When CaSrSn₂O₆ (P4/mmm) is calculated with PBE0@PBE, the calculated minimum vertical band gap is 4.931 eV.
We ran r2SCAN meta-GGA on SnSi₂ (I-4m2) ((110)-plane biaxial strain: -0.8%) and found that its E_strained − E_unstrained is 1.320 meV per atom and its avg. in-plane stress (+ = tension) is -1.079 GPa.
When a two-dimensional crystal of SnSb₂Te₄ (in-plane strain: +3%, biaxial) is calculated with DFT (PBE), the CBM depth below vacuum is 4.72 eV.
When Y₂Zn₂MnO₇ (P-42₁m) is calculated with r2SCAN meta-GGA, the largest atomic spin magnetic moment is 2.750 μ_B.
When 21R-silicon carbide (R3m) (+1.5% (11-20) biaxial strain, out-of-plane dimension fixed) is calculated with DFT-LDA, the average electron effective mass is 0.52 mₑ. Experiment gives unstrained SiC (alpha, wurtzite, P63mc) an electron mass of 0.6 m_e (300 K).
We ran DFT (PBEsol) on HfTiNb₂N₄ (P2/m) ((001)-plane biaxial strain: +1.5%) and found that its DOS within ~0.2 eV of EF is 0.411 states/eV per atom, its E_strained − E_unstrained is 7.130 meV per atom and its avg. in-plane stress (+ = tension) is 7.082 GPa.
When B2 AlIr is calculated with r2SCAN meta-GGA (remark: without LO-TO splitting), the highest optical phonon frequency at Γ is 296 cm^-1.
When a two-dimensional crystal of NbOBrI is calculated with rVV10, the ionization potential (IP) is 5.49 eV.
We ran DFT (PBEsol) on SnGeSi2O8 (Immm) (+4.5% shear strain between [001] and [100]) and found that its average electron effective mass is 0.30 mₑ.
When rubidium hydride (RbH) (Fm-3m) (at the lattice parameters of KH) is calculated with rev-vdW-DF2, the shear modulus (VRH average) is 12.15 GPa, the modulus of elasticity (Hill average) is 31.13 GPa, the stiffness matrix element C11 is 57.58 GPa, the stiffness matrix element C12 is 6.71 GPa and the stiffness matrix element C44 is 7.04 GPa.
We ran HSE06@PBE on AgTlI₂ (I4/mcm) ((001)-plane biaxial strain: -1%) and found that its calculated bandgap is 1.87 eV.
When Li2BiNbO6 (Amm2) (+3% uniaxial strain along [010]) is calculated with DFT (PBE), the cell volume per atom is 15.6 Å^3/atom.
We ran r2SCAN meta-GGA on MgReSbBi (I4/mmm) (on the lattice of LiReSbBi) (remark: doubtful) and found that its DOS within ~0.2 eV of EF is 0.705 states/eV per atom.
We ran PET-OMat-S (machine-learned potential) on SrFe₂HfO₆ (R32) and found that its cell volume per atom is 11.8 Å^3/atom.
We ran DFT (PBEsol) on HfTaNb2C4 (C2/m) (-2% biaxial strain in the (001) plane) and found that its cell volume per atom is 10.9 Å^3/atom.
We ran optB88-vdW on HfTiN (Cmmm) and found that its DOS within ~0.2 eV of EF is 0.480 states/eV per atom.
We ran PW91 on B1 indium nitride and found that its cell volume per atom is 12.9 Å^3/atom. As measured, InN (P63mc) has a volume of 15.39 Å³/atom (diffraction).
We ran DFT (PBEsol) on PbSi₅N₈ (R-3m) (+4.5% (0001) biaxial strain, out-of-plane dimension fixed) and found that its E_strained − E_unstrained is 71.02 meV per atom and its avg. in-plane stress (+ = tension) is 24.38 GPa.
We ran DFT (PBEsol) on CsBa (C2/m) (+1% uniaxial deformation along [010], cell otherwise fixed) and found that its mean nearest-neighbor separation is 4.488 angstrom, its minimum distance from Cs to its nearest neighbors is 4.401 angstrom and its largest Cs–ligand distance in the first coordination shell is 5.197 angstrom.
When HfNbCN (P4/mmm) (on the lattice of TiNbCN) is calculated with DFT (PBEsol), the mean nearest-neighbor separation is 2.168 angstrom and the average of the 6 shortest interatomic distances from the Hf site is 2.168 angstrom.
We ran DFT (PBEsol) on YGaN₂ (P3m1) (+2.4% (0001) biaxial strain, out-of-plane dimension fixed) and found that its mean nearest-neighbor separation is 2.046 angstrom, its minimum distance from Y to its nearest neighbors is 2.187 angstrom and its largest Y–ligand distance in the first coordination shell is 2.339 angstrom.
When MgZn3O4 (I-42m) is calculated with DFT (PBEsol), the cell volume per atom is 11.8 Å^3/atom.
When Co₂PtPd₅ (P4/mmm) is calculated with PET-OMat-S (machine-learned potential), the lowest optical-branch frequency at the BZ center (negative for an imaginary mode) is 97.55 cm^-1.
When spinel tin nitride (Fd-3m) is calculated with SCAN, the calculated bandgap is 0.84 eV. As measured, it has a band gap of 1.6 eV (powder, soft X-ray absorption and emission spectroscopy).
When willemite-II silicon nitride is calculated with DFT (PBE), the heat of formation is -0.99 eV per atom. Measurements on Si3N4 (β, P63) find a formation enthalpy of -827.8 kJ/mol.
We ran r2SCAN meta-GGA on Sc₃InGa₂N₆ (P3m1) and found that its heat of formation is -1.11 eV per atom.
We ran HSEsol on Hf₂ZrTiO₈ (P-42m) ((001)-plane biaxial strain: +2.4%) and found that its calculated bandgap is 4.97 eV.
When Cu₂InAlO₄ (P-31m) is calculated with SevenNet-l3i5 (machine-learned potential), the bulk modulus K is 151 GPa.
When BaSnS₂ (R-3m) is calculated with DFT (PBE), the Debye temperature from elastic constants is 254.4 K. In the lab, BaSnS2 (monoclinic, P21/c) shows a Debye temperature of 198 K (powder, calorimetric, heat capacity).
When RuIrGeSi (P4mm) ((001)-plane biaxial strain: -0.5%) is calculated with DFT (PBEsol), the cell volume per atom is 13.3 Å^3/atom.
When CuFeSe2 (P-42m) (+3% biaxial strain in the (001) plane) is calculated with SevenNet-0 (machine-learned potential), the E_strained − E_unstrained is 3.852 meV per atom and the avg. in-plane stress (+ = tension) is 0.987 GPa.
When In2Ga2SSe3 (P3m1) (-1% biaxial strain in the (0001) plane) is calculated with DFT (PBEsol), the calculated minimum vertical band gap is 0.773 eV.